First-principles data

Task: estimate the HSE06@PBE result for the (110) surface of SiSn (F-43m) (10.7 Å film, hydrogen-capped).
Answer: theoretical band gap 1.5 eV

Q: What does GGA-PBEsol give for Sc3AlN4 (C2/m) (remark: doubtful: the gap is so narrow that the bands may be crossed or inverted)?
A: The theoretical band gap is 0.1 eV.

Task: estimate the MS2 result for the (0 0 1) face of rocksalt MgS (10.4 Å thick).
Answer: theoretical band gap 3.5 eV

Measurements on Sc2O3 (Ia-3) find a band gap of 6.3 eV.
Q: What does MS2 give for Sc2O3 (C2/m)?
A: The theoretical band gap is 4.3 eV.

Task: estimate the r2SCAN meta-GGA result for a (10-10) slab of AuCuSn2 (approximately 7 Å thick, with Ge on the outermost Sn sites).
Answer: theoretical band gap 0.0 eV

Task: estimate the revPBE result for the (1 1 0) face of VMn (Pm-3m) (8.0 Å thick) (remark: doubtful).
Answer: theoretical band gap 0.0 eV

Q: What does r²SCAN+rVV10 give for the (0 1 0) face of KNO3-IV (10.6 Å thick)?
A: The theoretical band gap is 2.9 eV.

Experiment gives bulk CsF (Fm-3m) a band gap of 10.0 eV.
Task: estimate the GGA-PBE result for the (1 1 0) face of B1 CsF (17.1 Å thick).
Answer: theoretical band gap 4.6 eV

Task: estimate the GGA-PBE result for the (0 1 0) face of SnSiO4 (Cmmm) (9.8 Å thick).
Answer: theoretical band gap 1.2 eV

Q: What does GGA-PBEsol give for the (10-10) face of NbMo2 (P-3m1) (10.5 Å thick)?
A: The theoretical band gap is 0.0 eV.

Measurements on bulk GeTe (R3m) find an optical gap of 0.5 eV.
Task: estimate the GGA-PBEsol result for the (11-20) face of rhombohedral GeTe (12.7 Å thick).
Answer: theoretical band gap 0.7 eV

Q: What does HSE06 hybrid DFT give for Pd3Pt5Se8 (P1)?
A: The theoretical band gap is 0.7 eV.

In experiments on GaSe (P63/mmc), the band gap is 2.3 eV (film, 3 layers, 77 K, scanning tunnelling spectroscopy).
Q: What does PBE+D3(BJ) give for an ultrathin sheet of beta-GaSe (P63/mmc) (N = 2 layers)?
A: The theoretical band gap is 1.5 eV.

Task: estimate the GGA-PBEsol result for a (110) film of Al (about 7 Å thick, with In for the outermost Al).
Answer: theoretical band gap 0.0 eV

Q: What does DFT-LDA give for the (0 0 1) face of Ti2N (I41/amd) (6.5 Å thick)?
A: The theoretical band gap is 0.0 eV.

Q: What does GGA-PBE give for the (11-20) face of CrNiTe2 (P-3m1) (6.0 Å thick) (remark: doubtful)?
A: The theoretical band gap is 0.0 eV.

When NiS2 (Pa-3) is measured, the band gap is 0.27 eV (vaesite, 300 K, approximate value).
Task: estimate the GGA-PBE result for pyrite-type NiS2 (Pa-3).
Answer: theoretical band gap 0.0 eV

Q: What does HSEsol give for MoSTe (R3m)?
A: The theoretical band gap is 0.7 eV.

Task: estimate the GGA-PBEsol result for the (1 0 0) face of Si3GeSn2 (Imm2) (4.1-Å-thick slab passivated with hydrogen).
Answer: theoretical band gap 1.4 eV

Experimentally, bulk Bi2Te2S (R-3m) has a band gap of 0.22 eV (polycrystal, from the Seebeck coefficient against temperature).
Q: What does HSE06@PBE give for a sheet of Bi2Te2S (R-3m) (3 layers)?
A: The theoretical band gap is 0.7 eV.

Task: estimate the HSEsol result for a sheet of GeS.
Answer: theoretical band gap 2.3 eV

Q: What does HSE06 hybrid DFT give for TiSi3C4 (P3m1)?
A: The theoretical band gap is 1.7 eV.

Q: What does r²SCANh give for GaAlN2 (Cm)?
A: The theoretical band gap is 4.0 eV.

Q: What does HSE03 give for Si3Ge2Sn (P3m1)?
A: The theoretical band gap is 0.5 eV.

Task: estimate the GGA-PBEsol result for the (100) surface of K2PbPCl (Cmmm) (6.5 Å film).
Answer: theoretical band gap 0.0 eV

Q: What does RPBE give for the (0001) face of FeRu3 (P63/mmc) (4.2 Å thick) (remark: doubtful)?
A: The theoretical band gap is 0.0 eV.

Experiment gives bulk SnO2 (tetragonal, P42/mnm) a band gap of 3.6 eV.
Task: estimate the HSE06@PBE result for the (0 0 1) face of cassiterite (SnO2) (8.0 Å thick).
Answer: theoretical band gap 2.2 eV

Task: estimate the HSE06 hybrid DFT result for the (1 1 0) face of NaLiCl2 (P4/mmm) (10.7 Å thick).
Answer: theoretical band gap 6.6 eV

Task: estimate the LAK result for a sheet of Sb2SSeTe (R3m) (3 layers).
Answer: theoretical band gap 0.4 eV

Q: What does GGA-PBE give for the (1 0 0) face of D022 NbPd3 (7.9 Å thick)?
A: The theoretical band gap is 0.0 eV.

Task: estimate the HSE06 hybrid DFT result for B2AsN (P-4m2).
Answer: theoretical band gap 0.8 eV

When bulk Ga2O3 (α, corundum, R-3c) is measured, the band gap is 5.1 eV.
Task: estimate the HSE06@PBE result for the (0001) face of corundum-type Ga2O3 (4.5 Å thick).
Answer: theoretical band gap 4.1 eV